Computed values

tetragonal HgInGa₄S₈ (P4̄2m, tetragonal); GGA-PBEsol; theoretical band gap: 0.00 eV
hexagonal dihafnium sulfide (P6₃/mmc, hexagonal), -2.4% uniaxial strain along [1-100], other dimensions held; r²SCAN; average nearest-neighbor distance: 2.604 angstrom; shortest S nearest-neighbour distance: 2.604 angstrom; longest center-to-vertex distance in the S coordination polyhedron: 2.615 angstrom
trigonal TaNbN₂ (P3̄m1, trigonal), +1.5% biaxial strain in the (11-20) plane; optB88-vdW; density of electronic states g(E) within roughly 0.2 eV on either side of the Fermi level: 0.257 states/eV per atom; E_strained − E_unstrained: 9.088 meV atom⁻¹; average in-plane normal stress (+ tensile, − compressive): 9.006 GPa
monoclinic silver carbonate (P2₁/m, monoclinic), +1.5% uniaxial strain along [100]; LAK; conduction-band effective mass: 0.66 m₀
TiNiGe (P-62m), +0.8% biaxial strain in the (10-10) plane; revTPSS; density of electronic states g(E) within roughly 0.2 eV on either side of the Fermi level: 0.665 states/eV per atom
C4H6O2S2 (P-1); r²SCAN+D3(BJ); formation energy: -0.41 eV per atom
Mo2TaV3C4 (P-3m1); GGA-PBEsol; density of electronic states g(E) within roughly 0.2 eV on either side of the Fermi level: 0.609 states/eV per atom
rhombohedral indium oxide, -4.5% uniaxial strain along [1-100]; GGA-PBEsol; volume: 12.6 Å³ per atom; vs experimental value: unstrained In2O3 (R-3c): volume = 12.61 Å³/atom (diffraction)
trigonal PbHg₃SSe₃ (P3m1, trigonal); r²SCAN; volume: 30.9 Å³ per atom
tetragonal Ti₂TaMoRh₂ (P4mm, tetragonal); HSE; formation energy: -0.47 eV per atom
monoclinic SnPb₅S₃Te₃ (Cm, monoclinic); PET-OMat-S (machine-learned potential); formation energy: -0.42 eV per atom
hexagonal Zr₄GaSiC₂ (P6̄m2, hexagonal); GGA-PBEsol; density of electronic states g(E) within roughly 0.2 eV on either side of the Fermi level: 0.347 states/eV per atom
Cs2NiTeO6 (P-3m1); evGW@r²SCAN; theoretical direct gap Eg,dir: 5.243 eV
CaCuO2 (P4/mmm), +5.4% shear strain between [001] and [100]; r²SCAN; density of electronic states g(E) within roughly 0.2 eV on either side of the Fermi level: 0.173 states/eV per atom; average Fermi velocity: 6.796 10⁵ m/s; E_strained − E_unstrained: 4.359 meV atom⁻¹; shearing stress: 2.238 GPa
tetragonal WCo₄Al₅ (P4/mmm, tetragonal); r²SCAN+SOC; net magnetization: 0.10 Bohr magnetons per atom
orthorhombic Fe₃Al₂Si₄ (Cmcm, orthorhombic); HSE; theoretical band gap: 0.00 eV
tetragonal Cu₂BiMnSe₄ (I4̄2m, tetragonal); GGA-PBEsol; formation energy: -0.19 eV per atom
Ta3Co3Cu4 (P3m1); r²SCAN; volume: 13.8 Å³ per atom
tetragonal PtCu₅ (P4/mmm, tetragonal); BEEF-vdW; density of electronic states g(E) within roughly 0.2 eV on either side of the Fermi level: 0.343 states/eV per atom
orthorhombic Co₂Pt (Cmcm, orthorhombic), spins up-up-down-down; mBEEF; net magnetization: 0.00 Bohr magnetons per atom
ThSi2-type yttrium disilicide; PET-OMat-S (machine-learned potential); volume: 19.3 Å³ per atom; vs experimental value: YSi2 (P6/mmm): volume = 17.53 Å³/atom (diffraction)
monoclinic niobium diarsenide (C2/m, monoclinic), started as C2; DFT-LDA (remark: doubtful: it includes the strain energy of another functional's geometry); formation energy: -0.58 eV per atom
MgSc2Se2S2 (C2); MACE-MPA-0+D3(BJ) (machine-learned potential) (remark: without LO-TO splitting); highest phonon wavenumber at q = 0 (without LO–TO splitting): 332 1/cm
trigonal Ta₅W (P3̄m1, trigonal); BEEF-vdW; volume: 17.9 Å³ per atom
HfZr2Ag (P4/mmm); r²SCAN; formation energy: -0.08 eV per atom
orthorhombic GeV₅C₅Sn (Pmm2, orthorhombic); r²SCAN; power reflection coefficient at 589 nm: 35.59 %; index of refraction at 589 nm: 2.868; optical constant k at λ = 589 nm: 1.689; index of refraction at 193 nm: 1.261; optical constant k at λ = 193 nm: 2.168
bcc copper, at 2 GPa; PET-OMat-S (machine-learned potential); C11: 145.4 GPa; C12: 158.9 GPa; C44: 103.2 GPa
orthorhombic Cs₄TlBi₃ (Pmm2, orthorhombic); r²SCAN; density of electronic states g(E) within roughly 0.2 eV on either side of the Fermi level: 0.262 states/eV per atom
monoclinic Sr₄CrFeO₆ (C2/m, monoclinic), +1.6% uniaxial strain along [001]; GGA-PBEsol (remark: doubtful); volume: 14.2 Å³ per atom
Ca6AlSnO2 (Fm-3m); SOGGA; density of electronic states g(E) within roughly 0.2 eV on either side of the Fermi level: 0.621 states/eV per atom
rhombohedral Al₄NAs₂Sb (R3m, rhombohedral); HSE; density of electronic states g(E) within roughly 0.2 eV on either side of the Fermi level: 0.067 states/eV per atom
orthorhombic Ir₂BC₃ (Fmm2, orthorhombic); HSE; theoretical band gap: 0.00 eV